First-principles data

compound	symmetry	case	theory	remark	result	lab value
B2 AgSc	Pm-3m	-	PBE	-	DOS within ~0.2 eV of EF 0.858 states/eV per atom; average band velocity magnitude at EF 4.369 10⁵ m/s; G_VRH 28.59 GPa; VRH Young's modulus 76.83 GPa; C11 102.0 GPa; C12 71.84 GPa	-
TiMoN2	P-3m1	using the ZrMoN2 cell parameters	r2SCAN+rVV10	-	DOS within ~0.2 eV of EF 0.383 states/eV per atom; average band velocity magnitude at EF 3.059 10⁵ m/s	-
Hf2Ni	I4/mcm	-	r2SCAN+rVV10	-	DOS within ~0.2 eV of EF 0.831 states/eV per atom	-
Mg2AuIn	Pmm2	under biaxial strain of -2% in the (010) plane	PBE	-	DOS within ~0.2 eV of EF 0.315 states/eV per atom; average band velocity magnitude at EF 9.917 10⁵ m/s; average of the two in-plane principal stresses (tension taken as positive) -1.536 GPa	-
Hf3ZrC4	Cmmm	uniaxial [100] strain of +3%	PBEsol	-	DOS within ~0.2 eV of EF 0.148 states/eV per atom; E_strained − E_unstrained 14.26 meV per atom; uniaxial stress (+ tensile, − compressive) 12.37 GPa	-
HfTiMoS6	-	2D slab, using the HfSnMoS6 cell parameters	PBEsol	-	DOS within ~0.2 eV of EF 0.454 states/eV per atom; spin polarisation of the electronic states near the Fermi level 95.02 %; maximum atom-resolved spin moment 1.342 μ_B	-
body-centered cubic Li	-	-	MS2	-	DOS within ~0.2 eV of EF 0.459 states/eV per atom; average band velocity magnitude at EF 8.757 10⁵ m/s; Drude ħω_p (rms average over x, y and z) 6.870 eV; mean ρ0 × λ over crystal directions 9.414 10⁻¹⁶ Ω m²	plasma energy 6.4 eV (Drude fit to optical data)
half-Heusler ErNiSb	F-43m	-	r2SCAN	doubtful	DOS within ~0.2 eV of EF 0.346 states/eV per atom; spin polarisation of the electronic states near the Fermi level -80.60 %	-
ZrHfCN	R3m	-	WC	-	DOS within ~0.2 eV of EF 0.243 states/eV per atom; average band velocity magnitude at EF 8.361 10⁵ m/s	-
TaNb2P3	Immm	-	PBE	-	DOS within ~0.2 eV of EF 0.669 states/eV per atom	-
TiPtP2Cl2	P2/m	using the ZrPtP2Cl2 cell parameters	r2SCAN	doubtful	DOS within ~0.2 eV of EF 0.238 states/eV per atom	-
TaNbV2N4	Pmm2	under biaxial strain of +3% in the (001) plane	PBE	-	DOS within ~0.2 eV of EF 0.106 states/eV per atom; E_strained − E_unstrained 38.35 meV per atom; average of the two in-plane principal stresses (tension taken as positive) 19.81 GPa	-
CuSn3O4	P4mm	under biaxial strain of +0.8% in the (001) plane	PBEsol+D3(BJ)	-	DOS within ~0.2 eV of EF 0.219 states/eV per atom	-
WTi2ZrN4	P2/m	-	PBE	-	DOS within ~0.2 eV of EF 0.418 states/eV per atom	-
D022 VPd3	-	under biaxial strain of +1.2% in the (001) plane	revPBE	-	DOS within ~0.2 eV of EF 0.809 states/eV per atom; average band velocity magnitude at EF 2.996 10⁵ m/s; spin polarisation of the electronic states near the Fermi level 44.05 %; maximum atom-resolved spin moment 0.877 μ_B	-
Hf2ZrTiSi4	Pm	under biaxial strain of -0.75% in the (100) plane	PBE	-	DOS within ~0.2 eV of EF 0.260 states/eV per atom	-
Y2PCl3	P4/mmm	under biaxial strain of -1.5% in the (100) plane	r2SCAN	-	DOS within ~0.2 eV of EF 0.164 states/eV per atom	-
HfRuTiN3	Imm2	using the HfZrTiN3 cell parameters	PBE	-	DOS within ~0.2 eV of EF 0.308 states/eV per atom	-
PtPdGeSi	Pmn21	-	LAK	-	DOS within ~0.2 eV of EF 0.216 states/eV per atom	-
ZrTiN2	P4/mmm	-	PBEsol	-	DOS within ~0.2 eV of EF 0.408 states/eV per atom	-
In2SbI	P-6m2	-	rev-vdW-DF2	-	DOS within ~0.2 eV of EF 0.388 states/eV per atom	-
TiNbO4	I-4m2	uniaxial [100] strain of +1.5%	PBE	-	DOS within ~0.2 eV of EF 0.570 states/eV per atom; spin polarisation of the electronic states near the Fermi level 65.93 %; maximum atom-resolved spin moment 0.340 μ_B; E_strained − E_unstrained 0.859 meV per atom; uniaxial stress (+ tensile, − compressive) 1.475 GPa	-
MoIr2Si6	P-3m1	at 5 gigapascals	r2SCAN	-	DOS within ~0.2 eV of EF 0.301 states/eV per atom	-
ZrNbN2	P-6m2	+4.5% [11-20] uniaxial strain, lateral dimensions fixed	PW91	-	DOS within ~0.2 eV of EF 0.456 states/eV per atom; average band velocity magnitude at EF 4.018 10⁵ m/s	-
GeSiCSn	P3m1	uniaxial [11-20] strain of -1.6%	PBE	-	DOS within ~0.2 eV of EF 0.074 states/eV per atom; E_strained − E_unstrained 2.568 meV per atom; uniaxial stress (+ tensile, − compressive) -2.586 GPa	-
CsCl-type CoSi	Pm-3m	-	PW91	-	DOS within ~0.2 eV of EF 0.824 states/eV per atom; spin polarisation of the electronic states near the Fermi level -57.27 %; maximum atom-resolved spin moment 0.608 μ_B	-
Ta2Nb2CN3	P4/mmm	at 2 gigapascals	PBEsol	-	DOS within ~0.2 eV of EF 0.459 states/eV per atom	-
GeInGaS4	I-4m2	-	PBE	-	DOS within ~0.2 eV of EF 0.192 states/eV per atom	-
NaCl-type SnP	-	-	LDA	-	DOS within ~0.2 eV of EF 0.313 states/eV per atom	-
AgInAu2Sn	P3m1	at 2 gigapascals	r2SCAN	-	DOS within ~0.2 eV of EF 0.309 states/eV per atom	-
In2TeS	R-3m	at 4 gigapascals	PBEsol	-	DOS within ~0.2 eV of EF 0.429 states/eV per atom; average band velocity magnitude at EF 8.072 10⁵ m/s	-
ScTiN2	Pmmn	+2% uniaxial strain along [010], other dimensions held	PBE	-	DOS within ~0.2 eV of EF 0.319 states/eV per atom; E_strained − E_unstrained 5.648 meV per atom; uniaxial stress (+ tensile, − compressive) 8.525 GPa	-